Calculated properties

formula	space group	system	method	remark	result	experimental value
GeSi2	P-3m1	+1.5% biaxial strain in the (0001) plane	r2SCAN	-	min. optical phonon freq. at Γ (imag. as negative) 76.45 1/cm; average lattice thermal conductivity at 300 K 72.08 W/(m·K); lattice contribution to the thermal conductivity normal to the c axis at 300 K 78.89 W/(m·K); c-axis lattice thermal conductivity at 300 K 58.45 W/(m·K); mean phonon thermal conductivity κ<sub>ph</sub> at 300 K, excluding phonon-isotope scattering 83.57 W/(m·K)	-
PbSi<sub>4</sub>C<sub>5</sub>	No. 82	-	r2SCAN	without LO-TO splitting	ω<sub>max</sub>(Γ) 818 1/cm	-
Ta<sub>3</sub>PdZn<sub>2</sub>	No. 123	-	HSE06	-	E<sub>form</sub> -0.10 eV per atom	-
RbKBaSrBr<sub>6</sub>	No. 146	lattice fixed to that of RbKBaSrI<sub>6</sub>	DD-r2SCANH	-	calculated E<sub>g</sub>^dir 7.445 eV	-
CdSiN<sub>2</sub>	No. 122	-2.4% biaxial strain parallel to (001)	DD-RSH-CAM	-	calculated bandgap energy 3.59 eV	-
YMn2Ga2C	P4/mmm, tetragonal	-2% uniaxial strain along [100]	PBEsol	-	V/N 13.4 A^3/atom	-
MgZrIrTl	No. 216	-	PBEsol	-	electron effective mass m* 1.07 m_0	-
WAlN<sub>2</sub>	No. 156	-	PET-MAD-S 1.6 (machine-learned potential)	without LO-TO splitting	ω<sub>max</sub>(Γ) 841 1/cm	-
Ga<sub>5</sub>BP<sub>6</sub>	No. 25	-	PBEsol	doubtful	ε<sub>∞</sub> (isotropic average) 10.91; average lattice thermal conductivity at 300 K 34.44 W/(m·K); mean phonon thermal conductivity κ<sub>ph</sub> at 300 K, excluding phonon-isotope scattering 35.89 W/(m·K); directionally averaged long-wavelength refractive index 3.304	-
PtPdPb	No. 12	-	PET-OMat-S (machine-learned potential)	-	E<sub>form</sub> -0.13 eV per atom	-
InB<sub>4</sub>P<sub>3</sub>As<sub>2</sub>	No. 160	at p = 1.5 GPa	r2SCAN	-	calculated density 4.473 g/cc; mean nearest-neighbour (NN) spacing 2.039 Å; mean distance between the boron site and the 4 closest atoms 1.989 Å	-
orthorhombic Sb<sub>2</sub>S<sub>3</sub>	-	-	r2SCAN+D3(BJ)	-	lattice constant a 11.46 Å; b-axis length 3.838 Å; unit cell dimension c 11.19 Å; calculated density 4.587 g/cc; mean nearest-neighbour (NN) spacing 2.503 Å; mean nearest-neighbour (NN) separation for sulfur 2.509 Å	a = 11.282, b = 3.83, c = 11.225 Å (diffraction, on the paper's own axes), density = 4.63 g/cm³ (stibnite, specific gravity of mineral)